1. fluorite-type CoSi2 [Fm-3m], at 4 GPa: r²SCAN (remark: doubtful: it includes the strain energy of another functional's geometry) enthalpy relative to the P-3m1 structure -380.9 meV/atom
2. trigonal VSnS$_3$Se [P3m1, trigonal]: optB86b-vdW net moment 0.18 μB per atom
3. rhombohedral TiVO$_3$ [R3c, rhombohedral]: LDA (remark: not the ground state) density of states within about 0.2 eV of the Fermi level 0.540 states/eV per atom, spin polarisation near the Fermi level 57.78 %, largest spin moment on one atom 0.850 μB
4. tetragonal tantalum tetratelluride [P4/mcc, tetragonal]: GGA-PBE volume 30.3 Å³ per atom [experimental value: TaTe4 (P4cc): volume = 28.89 Å³/atom (diffraction)]
5. tetragonal stannous fluoride [P4$_1$2$_1$2, tetragonal], (110) in-plane biaxial strain of -1%: GGA-PBE volume 19.6 Å³ per atom [experimental value: unstrained SnF2 (P212121): volume = 18.11 Å³/atom (diffraction)]
6. TaSTe, atomically thin sheet: GGA-PBE (remark: without LO-TO splitting) top optical phonon 319 cm⁻¹
7. rhombohedral CuZn [R$\bar{3}$m, rhombohedral], (0001) in-plane biaxial strain of +1.5%: GGA-PBEsol density of states within about 0.2 eV of the Fermi level 0.278 states/eV per atom, mean in-plane stress, positive in tension 3.612 GPa
8. tetragonal Zr$_3$GeO$_8$ [I$\bar{4}$2m, tetragonal], (001) in-plane biaxial strain of +0.8%: rigid-ion Morse (force field) energy relative to the unstrained cell 2.708 meV/atom, mean in-plane stress, positive in tension 4.816 GPa
9. trigonal MgZn$_5$Se$_3$Te$_3$ [P3m1, trigonal]: LAK theoretical band gap 1.50 eV
10. orthorhombic HfZr$_2$VN$_2$ [Amm2, orthorhombic]: SevenNet-l3i5 (machine-learned potential) volume 14.6 Å³ per atom
11. Sn2GeSi3As8 [Pm]: GGA-PBE density of states within about 0.4 eV of the Fermi level 0.271 states/eV per atom
12. monoclinic Ga$_3$PAs$_2$ [Cc, monoclinic], (010) in-plane biaxial strain of +2.25%: PBE0@PBE theoretical band gap 1.87 eV
13. Fe5Rh4Ni [P4/m]: SCAN theoretical band gap 0.00 eV
14. hexagonal KCa$_4$AsO$_3$ [P$\bar{6}$m2, hexagonal], (10$\bar{1}$0) in-plane biaxial strain of -2%: GGA-PBEsol theoretical smallest direct gap 1.645 eV
15. orthorhombic GdMoC$_3$ [Pmmn, orthorhombic]: PBE+U largest spin moment on one atom 6.880 μB
16. monoclinic Ge$_2$Sb$_4$SeTe$_7$ [Cm, monoclinic]: r²SCAN+rVV10 lattice constant a 27.92 Å, lattice constant b 4.214 Å, lattice constant c 7.289 Å, density 6.237 g/cm³, mean distance to the nearest neighbour 2.943 Å, β of the conventional cell 94.94 °
17. tetragonal Ga$_4$P$_2$AsSb [I$\bar{4}$, tetragonal], (110) in-plane biaxial strain of -0.8%: HSE06@PBE theoretical smallest direct gap 1.437 eV
18. trigonal GaBP$_2$ [P3m1, trigonal], uniaxially strained by +1% along [0001]: SCAN volume 16.0 Å³ per atom
19. tetragonal Pb$_2$BiTaO$_6$ [I4/m, tetragonal]: LAK hole mass (harmonic mean over directions) 0.460 m_e
20. MgSnO2 [P4mm]: LDA volume 16.9 Å³ per atom
21. V$_2$MoO$_8$, atomically thin sheet: GGA-PBEsol theoretical band gap 1.07 eV
22. WMoO6 [Amm2], +2% biaxial strain in the (001) plane: GGA-PBEsol lattice constant a 7.540 Å, lattice constant b 5.597 Å, lattice constant c 5.416 Å, density 5.461 g/cm³, mean distance to the nearest neighbour 1.800 Å, shortest distance from Mo to its first shell of neighbours 1.741 Å
23. 3R-molybdenum disulfide, strained +2.25% in shear between [0001] and [11$\bar{2}$0]: PBE+D3(BJ) (remark: doubtful: the result may have an error that comes from the set-up or the analysis) mean electron mass 0.62 electron masses [experimental value: MoS2 (P63/mmc): electron mass = 0.85 m_e (approximate, electron-doped surface layer, density of order 1e13 cm-2, ARPES)]
24. HfPtS4 [P2/m], -3% uniaxial strain along [001]: PBE+D3(BJ) longest distance from Pt to its first shell of neighbours 2.433 Å, mean transverse strain 0.653 %
25. hexagonal barium chloride: GGA-PBEsol theoretical band gap 4.39 eV
26. L12 Fe3Pt [Pm-3m]: WC density of states within about 0.2 eV of the Fermi level 1.198 states/eV per atom, mean Fermi velocity 3.119 10⁵ m/s, spin polarisation near the Fermi level -28.90 %, largest spin moment on one atom 2.576 μB [experimental value: ordered moment = 2.7 μB (for Fe)]
27. tetragonal Co$_3$Pt$_2$Ni$_3$ [P4mm, tetragonal]: EAM (force field) (remark: without LO-TO splitting) top optical phonon 283 cm⁻¹
28. WNbSe3Te [P3m1], +3% biaxial strain in the (0001) plane: rev-vdW-DF2 density of states within about 0.2 eV of the Fermi level 0.523 states/eV per atom, energy relative to the unstrained cell 21.24 meV/atom, mean in-plane stress, positive in tension 5.005 GPa
29. orthorhombic PbSrZr$_2$O$_6$ [Amm2, orthorhombic], in the BaSrZr$_2$O$_6$ lattice: HSE06@PBE theoretical smallest direct gap 5.066 eV
30. SiO2 [P6422], -1.6% biaxial strain in the (0001) plane: Vashishta (force field) (remark: without LO-TO splitting) top optical phonon 616 cm⁻¹ [experimental value: unstrained SiO2 (rutile (stishovite), P42/mnm): highest zone-centre phonon = 967 cm⁻¹ (Raman scattering)]
31. orthorhombic TaNbV$_2$Si$_4$ [Pmmm, orthorhombic], at p = 2.5 GPa: GGA-PBEsol density of states within about 0.2 eV of the Fermi level 0.611 states/eV per atom
32. monoclinic Ti$_2$NbCo$_4$Al$_5$ [Pm, monoclinic], (100) in-plane biaxial strain of -1.5%: GGA-PBEsol lattice constant a 5.438 Å, lattice constant b 3.621 Å, lattice constant c 8.414 Å, density 5.875 g/cm³, mean distance to the nearest neighbour 2.514 Å, shortest distance from Nb to its first shell of neighbours 2.578 Å